Computed values

| crystal | symmetry | system | theory | result | measured |
|---|---|---|---|---|---|
| Ag2Cu2Ga6O9 | P2_1/m, no. 11 | pH: 7 | a Pourbaix diagram (r²SCAN, with tabulated energies of ions and oxides) | driving force to decompose in water at pH 7 and 1.23 V 0.23 eV per atom; share of its atoms other than O and H that dissolve or leave as gas at pH 7 and 1.23 V 20 %; volume of the solids with oxygen that it turns into at pH 7 and 1.23 V, over its own 0.9 | - |
| K3VO4 | P2_13, no. 198 | - | DFT-r2SCAN | volume 17.7 Å³/atom | K3VO4 (I-42m): volume = 17.82 Å³/atom (diffraction) |
| CaSiBr | P-6m2, no. 187 | - | r²SCAN+rVV10 | calculated band gap 0.00 eV | - |
| NaBeH3 | C2/m | - | DFT-HSE06 | formation energy -0.21 eV/atom | - |
| Zr2NCl2 | P-3m1, no. 164 | - | r²SCAN+rVV10 | volume 17.9 Å³/atom | - |
| AgSn3P4 | Pm-3m, no. 221 | - | DFT-PBEsol | density 6.15 g/cm³; states at Fermi level 0.36 per eV per atom | - |
| URuGe | Pnma | - | DFT-r2SCAN | magnetic moment 0.00 μB/atom | - |
| PtSiS | P213 | - | DFT-HSE06 | volume 16.1 Å³/atom | - |
| Sb16O21 | P-43m, no. 215 | no spin | DFT-r2SCAN | density 5.13 g/cm³; cohesive energy 4.02 eV/atom | - |
| SrGeN2 | R-3m, no. 166 | - | r²SCAN+rVV10 | density 6.29 g/cm³; energy above competing phases 504 meV/atom; cohesive energy 4.21 eV/atom | - |
| K3Nb(O2)4 | I-42m, no. 121 | - | DD-r²SCANH with spin-orbit coupling | calculated band gap 6.95 eV | - |
| RbTaO2Cl2 | P4/mmm, no. 123 | gap: G0W0 | the Bethe-Salpeter equation (on r²SCAN's bands, from G0W0's gap) | calculated photon energy of the first bright exciton (counted from G0W0's gap) 4.13 eV | - |